Compound; Symmetry; Functional; Result; observed
Cd5 Ir1; P-62m; r2SCAN; energy of formation 0.0 eV/atom; -
magnesium scandium selenide spinel; -; HSE06; net moment 0.0 μB/atom; -
ordered Ba0.5Sr0.5Cd; Fm-3m; PBE; "density 5.15 g/cm³; energy above competing phases 3 meV/atom; cohesive energy 1.58 eV/atom; states at Fermi level 0.74 per eV per atom"; -
F6 P2 Se6 W3; P321; r²SCAN+rVV10; "density 5.61 g/cm³; energy above competing phases 52 meV/atom; cohesive energy 4.64 eV/atom"; -
Y2AsTe; P63/mmc; r2SCAN; energy of formation -1.8 eV/atom; -
indium telluride chloride; P213; r²SCAN+rVV10; net moment 0.0 μB/atom; -
Na1 O3 Tc1; Pm-3m; PBEsol; net moment 0.0 μB/atom; -
Ba1 Hg3; P63/mmc; phonons alone in r²SCAN, at 300 K; mean free path of electrons at 300 K in r2SCAN 2.6 nm; -
tin difluoride; Pbcn; r²SCAN+rVV10; volume 16 Å³/atom; SnF2 (P212121): volume = 18.11 Å³/atom (diffraction)
Cl4 Cu2 Zn1; I-42m; r²SCAN, of the electrons alone, at long wavelengths; "birefringence 0.011; refractive index 1.931"; -
Ag1 Ca2 S4 Y1; P2/m; HSE06; theoretical least direct gap 2.43 eV; -
lithium metavanadate; R3c; r²SCAN+rVV10; energy of formation -2.5 eV/atom; -
La3 N1 O1 S2; C2/m; r2SCAN; volume 23 Å³/atom; -
K1 Te2 Y1; R-3m; r2SCAN; mean electron mass 0.53 m_e; -
sodium orthotantalate; C2/m; HSE06; theoretical band gap 5.5 eV; -
Na1 O6 W2; I4/mmm; r²SCAN, from the optical spectrum; plasma energy of the free electrons 4.54 eV; -